Within HSE06+D3(BJ), Hg<sub>2</sub>AsI<sub>2</sub> (P-1) (at 4 GPa) is found to have a calculated energy gap of 1.47 eV.

Within r²SCAN+D3(BJ), epsilon-indium(II) selenide (+1.5% uniaxial strain along [11-20]) is found to have an average transverse strain of -0.442 %.

MnCuGa (P6<sub>3</sub>/mmc) was studied in r²SCAN, where its mean atomic volume equals 13.6 Å³/atom.

Cs2MoOF5 (I4mm) (-3.6% biaxial strain in the (001) plane) was studied in PBEsol, where its mean atomic volume equals 20.1 Å³/atom.

Within r²SCAN, HfVPd2Si4 (P4/mmm) (remark: without LO-TO splitting) is found to have a highest phonon wavenumber at q = 0 (without LO–TO splitting) of 351 cm-1.

Within HSE06, ScY<sub>2</sub>AlO<sub>6</sub> (C2/m) is found to have a calculated minimum direct band gap of 5.891 eV and a reciprocal of the direction-averaged inverse hole effective mass of 1.040 mₑ.

Within r²SCAN, CsAgTe (P-6m2) is found to have a reciprocal of the direction-averaged inverse hole effective mass of 0.272 mₑ.

AuAlTe<sub>2</sub> (I-42d) (on the lattice of AuGaTe2) was studied in r²SCAN, where its minimum optical phonon frequency ω<sub>min</sub> at the Γ point (imaginary modes negative) equals 19.46 cm-1.

NbZn<sub>2</sub>Ga (P4/mmm) (-2.25% uniaxial strain along [100], other dimensions held) was studied in PET-OMat-S (machine-learned potential) (remark: without LO-TO splitting), where its highest phonon wavenumber at q = 0 (without LO–TO splitting) equals 251 cm-1.

Within PBEsol, TiNbVW (F-43m) (-1.5% biaxial strain in the (001) plane) is found to have a mean atomic volume of 15.3 Å³/atom.

Within HSE06, CaNiCuSi<sub>2</sub> (I-4m2) is found to have a second-order elastic constant C<sub>33</sub> of 173.8 GPa, a second-order elastic constant C<sub>44</sub> of 61.02 GPa, a Poisson's ratio from the Hill-averaged bulk and shear moduli of 0.282, a v<sub>L</sub> (polycrystal) of 6.170 km s⁻¹, a transverse wave speed c<sub>T</sub> in a polycrystalline solid of 3.402 km s⁻¹ and a Debye temperature from elastic constants of 450.8 K.

Within M08-SO, aluminium nitride (AlN) (F-43m) is found to have a calculated minimum direct band gap of 8.499 eV. Experiment gives AlN (F-43m) a smallest direct gap of 5.93 eV (film, spectroscopic ellipsometry).

Within r²SCAN+SOC, Ga<sub>4</sub>P<sub>3</sub>Sb (Amm2) is found to have a mean atomic volume of 22.3 Å³/atom.

Within LDA, Ga<sub>2</sub>Se<sub>2</sub>Te (R-3m) is found to have a ΔH<sub>f</sub> of -0.34 eV/atom.

YLu3Zr2P6 (Amm2) was studied in r²SCAN, where its minimum optical phonon frequency ω<sub>min</sub> at the Γ point (imaginary modes negative) equals 82.61 cm-1.

Within r²SCAN, BaMgGa (P4/nmm) is found to have a c-axis resistivity–mean free path product of 231.1 10⁻¹⁶ Ω m².

Within r²SCAN, ZrMn<sub>2</sub>S<sub>6</sub> (P-3m1) is found to have a magnetic moment of 0.67 μ_B/atom.

ZrIr7 (Fm-3m) was studied in r²SCAN+SOC, where its average DOS within approximately ±0.2 eV of the Fermi level equals 0.712 states/eV per atom.

InGa<sub>2</sub>AsSb<sub>2</sub> (P3m1) (-1.5% biaxial strain in the (10-10) plane) was studied in PBEsol+D3, where its average DOS within approximately ±0.2 eV of the Fermi level equals 0.062 states/eV per atom.

Cd3ZnTe4 (Amm2) (+3% uniaxial strain along [100]) was studied in vdW-DF-C09 (remark: without LO-TO splitting), where its highest phonon wavenumber at q = 0 (without LO–TO splitting) equals 180 cm-1.

TaMoIrPt (Pmmm) was studied in PBEsol, where its ΔH<sub>f</sub> equals -0.53 eV/atom.

Within PBEsol+SOC, full-Heusler MnRh<sub>2</sub>Sb (Fm-3m) is found to have a magnetic moment of 1.19 μ_B/atom.

Within PBEsol, ZnSiSe<sub>3</sub> (R-3) is found to have a bulk modulus K of 38 GPa.

Within r²SCAN+D3(BJ)-ATM, CsIrSe2 (P-3m1) is found to have a mean atomic volume of 25.5 Å³/atom.